Within PBEsol, the (110) surface of LaIrP in I41md (5.8 Å film) is found to have a density of states within about 0.2 eV of the Fermi level of 0.481 states/eV per atom.
the cubic LiLu2Pt (110) surface in Fm-3m, #225 (slab thickness = 4.8 Å) was studied in PET-OMAD-S (machine-learned potential), where its surface energy equals 1.12 J/m2.
Pb10S8TeSe in P-1 was studied in r2SCAN (remark: doubtful: it includes the strain energy of another functional's geometry), where its formation energy equals -0.66 eV/atom.
A neutral In vacancy (site 1 of 3) in In3Al3PAs5 in P3m1 (36-atom cell, from the pure elements) was studied in PET-OMat-S (machine-learned potential), where its formation energy equals 3.86 eV.
the hexagonal WSiC2 (11-20) surface in P6_3mc, #186 (slab thickness = 4.7 Å) was studied in PBEsol, where its theoretical band gap equals 0.00 eV.
Within r2SCANh, a substitutional Te impurity at the I site (Te_I) in orthorhombic SbSeI (antimony selenide iodide) in Pnma, #62 (on 1 of 8 sublattice sites) is found to have a theoretical widest gap near the Fermi level of 0.872 eV, a theoretical gap between filled and empty levels of 0.644 eV, a net spin moment of the cell of 1 μB and a largest spin moment on one atom of 0.427 μB. Experiment gives undoped SbSeI (Pnma) a band gap of 1.7 eV.
A substitutional Cu impurity at the Pt site (Cu_Pt) in orthorhombic MnFe3Pt2Ni2 in Pmmm, #47 (on 1 of 8 sublattice sites) was studied in PBEsol, where its density of states within about 0.4 eV of the Fermi level equals 1.118 states/eV per atom, its spin polarisation near the Fermi level equals -29.87 %, its net spin moment of the cell equals 52.14 μB and its largest spin moment on one atom equals 2.917 μB.
Within HSE06@PBE, ilmenite cadmium metastannate is found to have a theoretical band gap of 2.68 eV. In the lab, it shows a band gap of 3.07 eV (ilmenite).
A substitutional Cl impurity at the Te site (Cl_Te) (site 3 of 3) in trigonal BiTe (bismuth monotelluride) in P-3m1, #164 (on 1 of 18 sublattice sites) was studied in LDA (remark: doubtful: it includes the strain energy of another functional's geometry), where its substitution energy equals -0.42 eV.
the orthorhombic La2Ni2Ga3Al (100) surface in Cmmm, #65 (slab thickness = 10.6 Å) was studied in PW91, where its theoretical band gap equals 0.00 eV.
Within LDA, a bismuth substitutional on iridium (site 2 of 2) in RuIr3O8 in Cmmm (1 in 6) is found to have a density of states within about 0.4 eV of the Fermi level of 0.476 states/eV per atom.
Within rev-vdW-DF2, a two-dimensional crystal of 3R-molybdenum(IV) telluride (4L) (remark: doubtful) is found to have an electron affinity of 4.25 eV. As measured, MoTe2 (P63/mmc) has an electron affinity of 4.14 eV (film, 5.6 nm, UPS valence edge combined with the Tauc gap).
Within PBE+D3(BJ), a two-dimensional crystal of monoclinic HfVS4 in P2/m, #10 (2L) is found to have a mean distance to the nearest neighbour of 2.414 Å, a height between the outermost atoms of 8.612 Å and a mean spacing of the layers of 5.620 Å.
the rhombohedral AlCu (10-10) surface in R-3m, #166 (slab thickness = 4.8 Å) was studied in PBE, where its density of states within about 0.2 eV of the Fermi level equals 0.474 states/eV per atom.
Within PET-MAD-S 1.6 (machine-learned potential), cubic CsRb3Au4 in Im-3m, #229 is found to have a bulk modulus of 14 GPa.
the rhombohedral InGa2Al2Sb5 (11-20) surface in R3m, #160 (slab thickness = 6.6 Å) was studied in PBE (remark: doubtful), where its work function equals 4.68 eV.